Calculated properties

Q: What does PBE give for triclinic Al$_3$P$_2$As (P1)?
A: The calculated maximum gap around the Fermi energy is 1.432 eV and the calculated ε(lowest unoccupied) − ε(highest occupied) is 1.432 eV.

Q: What does HSE06 give for a neutral silicon interstitial in beta-silicon nitride (cell size N$_{atoms}$ = 28)?
A: The calculated maximum gap around the Fermi energy is 2.084 eV and the calculated ε(lowest unoccupied) − ε(highest occupied) is 1.908 eV.
When undoped Si3N4 (amorphous) is measured, the band gap is 5.0 eV (approximate value).

Task: estimate the HSEsol result for HfZr2TiO8 (I-4).
Answer: calculated maximum gap around the Fermi energy 4.983 eV and calculated ε(lowest unoccupied) − ε(highest occupied) 4.983 eV

Q: What does HSE06 give for rhombohedral Al$_4$PAs$_2$Sb (R3m)?
A: The calculated maximum gap around the Fermi energy is 1.105 eV and the calculated ε(lowest unoccupied) − ε(highest occupied) is 1.105 eV.

Task: estimate the HSE06 result for oxygen incorporated on the nitrogen sublattice (next to 4 Sc) in trigonal Sc$_2$InN$_3$ (P3m1) (16.7% O-doped) (remark: doubtful: the moment doesn't fit the electron count, so bands are partly filled on this k-mesh).
Answer: calculated maximum gap around the Fermi energy 1.758 eV, calculated ε(lowest unoccupied) − ε(highest occupied) 0.000 eV, total spin moment m$_s$ of the cell 0.856 μ_B and maximum site-projected spin moment 0.293 μ_B

Q: What does BLYP give for MgZn2O3 (I-4m2) (under -2.4% of biaxial strain in the (001) plane)?
A: The calculated maximum gap around the Fermi energy is 1.641 eV and the calculated ε(lowest unoccupied) − ε(highest occupied) is 1.641 eV.
Experimentally, MgZn2O3 (alloy, P63mc) has a band gap of 3.99 eV (film, optical transmission).

Q: What does HSE06 give for monoclinic Ge$_2$SiN$_4$ (P2$_1$/m)?
A: The calculated maximum gap around the Fermi energy is 4.341 eV and the calculated ε(lowest unoccupied) − ε(highest occupied) is 4.341 eV.

Q: What does LDA give for orthorhombic AlGaZnO$_4$ (Imma)?
A: The calculated maximum gap around the Fermi energy is 3.237 eV and the calculated ε(lowest unoccupied) − ε(highest occupied) is 3.237 eV.

Task: estimate the HSEsol result for a neutral sulfur-site vacancy (next to 2 Hf and 1 Zr) in a sheet of ZrHf$_2$S$_6$ (cell size N$_{atoms}$ = 27).
Answer: calculated maximum gap around the Fermi energy 1.855 eV, calculated ε(lowest unoccupied) − ε(highest occupied) 0.354 eV and maximum site-projected spin moment 0.205 μ_B

Task: estimate the HSE06@PBE result for orthorhombic WMo$_3$S$_8$ (Imm2).
Answer: calculated maximum gap around the Fermi energy 1.394 eV and calculated ε(lowest unoccupied) − ε(highest occupied) 1.394 eV

Task: estimate the r2SCANh result for tetragonal ScGe$_2$NbO$_8$ (I-4).
Answer: calculated maximum gap around the Fermi energy 4.238 eV and calculated ε(lowest unoccupied) − ε(highest occupied) 4.238 eV

Q: What does HSE06@PBE give for monoclinic AlLiAs$_2$O$_7$ (C2)?
A: The calculated maximum gap around the Fermi energy is 4.993 eV and the calculated ε(lowest unoccupied) − ε(highest occupied) is 4.993 eV.

Task: estimate the LDA result for cubic GeC$_7$ (P-43m).
Answer: calculated maximum gap around the Fermi energy 2.378 eV and calculated ε(lowest unoccupied) − ε(highest occupied) 2.378 eV

Q: What does HSEsol give for cobalt incorporated on the lithium sublattice in rhombohedral NbTaLiNaO$_6$ (R3) (1 in every 4 substituted) (remark: doubtful)?
A: The calculated maximum gap around the Fermi energy is 1.198 eV.

Task: estimate the PBE+D3(BJ) result for a neutral strontium-site vacancy in tetragonal Au$_2$SrO$_4$ (I4$_1$/a) (cell size N$_{atoms}$ = 28).
Answer: calculated maximum gap around the Fermi energy 1.365 eV and calculated ε(lowest unoccupied) − ε(highest occupied) 0.000 eV

Q: What does PBEsol give for a sheet of InSb$_3$Te$_6$?
A: The calculated maximum gap around the Fermi energy is 0.234 eV and the calculated ε(lowest unoccupied) − ε(highest occupied) is 0.234 eV.

Task: estimate the PBEsol result for tetragonal HfZrGeTiO$_8$ (I-4).
Answer: calculated maximum gap around the Fermi energy 3.217 eV and calculated ε(lowest unoccupied) − ε(highest occupied) 3.217 eV

Task: estimate the PBE0 result for monoclinic hafnium titanate (HfTiO$_4$) (P2/c).
Answer: calculated maximum gap around the Fermi energy 5.274 eV and calculated ε(lowest unoccupied) − ε(highest occupied) 5.274 eV
Measurements on HfTiO4 (orthorhombic, Pbcn) find an optical gap of 3.42 eV (nanostructure, nanocrystalline sputtered film, allowed indirect transition, optical transmission).

Q: What does HSE06@PBE give for a neutral tellurium-site vacancy (next to 3 Mg and 1 Zn) in trigonal ZnMgTe$_2$ (P3m1) (cell size N$_{atoms}$ = 36)?
A: The calculated maximum gap around the Fermi energy is 2.069 eV and the calculated ε(lowest unoccupied) − ε(highest occupied) is 2.069 eV.

Q: What does HSEsol give for a neutral silicon-on-titanium antisite in triclinic TiSiN$_2$O (P1) (cell size N$_{atoms}$ = 30)?
A: The calculated maximum gap around the Fermi energy is 3.811 eV and the calculated ε(lowest unoccupied) − ε(highest occupied) is 3.811 eV.

Q: What does PBE give for a neutral tin-on-calcium antisite in ilmenite-type calcium stannate (cell size N$_{atoms}$ = 30)?
A: The calculated maximum gap around the Fermi energy is 1.382 eV and the calculated ε(lowest unoccupied) − ε(highest occupied) is 1.382 eV.
Measurements on undoped CaSnO3 (R-3) find a band gap of 4.4 eV (powder, optical absorption).

Q: What does PBE0 give for triclinic VTiP$_4$O$_{14}$ (P1) (remark: doubtful)?
A: The calculated maximum gap around the Fermi energy is 3.696 eV.

Q: What does PBEsol give for nitrogen incorporated on the carbon sublattice (next to 2 Si and 2 Sn) in orthorhombic SnSi$_3$C$_4$ (Amm2) (1 in every 16 substituted)?
A: The calculated maximum gap around the Fermi energy is 0.894 eV and the calculated ε(lowest unoccupied) − ε(highest occupied) is 0.000 eV.

Task: estimate the PBEsol result for gallium incorporated on the aluminum sublattice (site 1 of 2) in rhombohedral Al$_2$InScS$_6$ (R3) (1 in every 8 substituted).
Answer: calculated maximum gap around the Fermi energy 1.733 eV and calculated ε(lowest unoccupied) − ε(highest occupied) 1.733 eV

Task: estimate the WC result for a neutral antimony-on-bismuth antisite (site 1 of 2) in a sheet of InBi$_2$SbTe$_6$ (cell size N$_{atoms}$ = 20).
Answer: calculated maximum gap around the Fermi energy 0.353 eV and calculated ε(lowest unoccupied) − ε(highest occupied) 0.353 eV

Q: What does PBEsol give for Te substituting for I (site 2 of 2) in tetragonal CsAuI3 (I4/mmm) (8.33% Te)?
A: The calculated maximum gap around the Fermi energy is 0.482 eV and the calculated ε(lowest unoccupied) − ε(highest occupied) is 0.000 eV.
In experiments on undoped CsAuI3 (I4/mmm), the band gap is 1.06 eV (powder, optical absorption edge).

Task: estimate the r2SCAN result for manganese incorporated on the zinc sublattice (site 3 of 3) in monoclinic Zn$_3$MgO$_4$ (Cm) (1 in every 18 substituted) (remark: doubtful).
Answer: calculated maximum gap around the Fermi energy 0.742 eV
When Mg0.25Zn0.75O (alloy, wurtzite, P63mc) is measured, the band gap is 3.8 eV (film, 300 K, optical absorption).

Task: estimate the PBEsol result for a sheet of Al$_6$Te$_2$SSe$_3$.
Answer: calculated maximum gap around the Fermi energy 1.912 eV and calculated ε(lowest unoccupied) − ε(highest occupied) 1.912 eV

Task: estimate the HSE06 result for a neutral silicon-site vacancy in orthorhombic SnGeSi$_2$O$_8$ (Cmmm) (cell size N$_{atoms}$ = 24).
Answer: calculated maximum gap around the Fermi energy 2.248 eV, calculated ε(lowest unoccupied) − ε(highest occupied) 0.526 eV, total spin moment m$_s$ of the cell 4 μ_B and maximum site-projected spin moment 0.700 μ_B

Task: estimate the MS2 result for Va(In)[0] (site 2 of 4) in AlGaIn₄As₆ (P1) (36-atom cell).
Answer: calculated maximum gap around the Fermi energy 0.452 eV and calculated ε(lowest unoccupied) − ε(highest occupied) 0.000 eV

Q: What does LDA give for a neutral sulfur-site vacancy (site 2 of 3) in triclinic Na$_3$K$_3$B$_2$S$_6$ (P-1) (cell size N$_{atoms}$ = 28)?
A: The calculated maximum gap around the Fermi energy is 1.214 eV and the calculated ε(lowest unoccupied) − ε(highest occupied) is 0.819 eV.

Q: What does HSE06@PBE give for the neutral hydrogen interstitial in tetragonal ZnLi$_6$O$_4$ (P4$_2$/nmc) (cell size N$_{atoms}$ = 44)?
A: The calculated maximum gap around the Fermi energy is 3.767 eV, the calculated ε(lowest unoccupied) − ε(highest occupied) is 1.030 eV, the total spin moment m$_s$ of the cell is 1 μ_B and the maximum site-projected spin moment is 0.159 μ_B.